[HSE] HfSn₃O₈ in No. 21, on the lattice of Sn3GeO8: mean nearest-neighbour (NN) spacing = 2.001 Å, average Hf-site bond length (6 nearest neighbors) = 2.038 Å
[PET-OMat-S (machine-learned potential)] CdHg3STe3 in Amm2: incompressibility = 36 GPa
[optPBE-vdW] bismuth(III) sulfide (Bi₂S₃) in No. 11, on the lattice of Bi2Se3: calculated E_gap = 1.17 eV; vs experiment: unstrained Bi2S3 (Pnma): band gap = 1.3 eV (298 K)
[MACE-MPA-0 (machine-learned potential)] CaCu₂GeTe₄ in No. 39: formation energy = -0.40 eV per atom
[HSE] Zn₄CdMgP₄ in No. 12: calculated direct band gap = 0.926 eV
[PET-OMat-S (machine-learned potential)] Fe5CoNi in R3m: atomic volume = 10.6 Å3/atom
[MACE-MPA-0 (machine-learned potential)] Al₅Rh₆Ta in No. 65 (remark: without LO-TO splitting): highest optical phonon frequency at Γ = 332 cm-1
[PET-OMat-S (machine-learned potential)] Ni₃Cu₃Fe in No. 160 (remark: without LO-TO splitting): highest optical phonon frequency at Γ = 285 cm-1
[r²SCAN] MoWIr6Ge8 in R3, at 12 GPa: atomic volume = 14.4 Å3/atom
[HSE] zircon-type ScVO4 in I41/amd, +1% biaxial strain in the (001) plane: calculated E_gap = 4.26 eV; vs experiment: unstrained ScVO4 (I41/amd): optical gap = 3.49 eV (77 K, lowest band of the luminescence excitation spectrum)
[r²SCAN] AlCo₄Fe₂Si in No. 129: D(E) averaged from about 0.4 eV below to about 0.4 eV above E_F = 0.197 states/eV per atom, spin polarization near the Fermi level = 69.91 %, largest on-site spin moment = 3.001 μ_B
[PET-MAD-S 1.6 (machine-learned potential)] Pb₄SSe₂Te in No. 66: atomic volume = 30.3 Å3/atom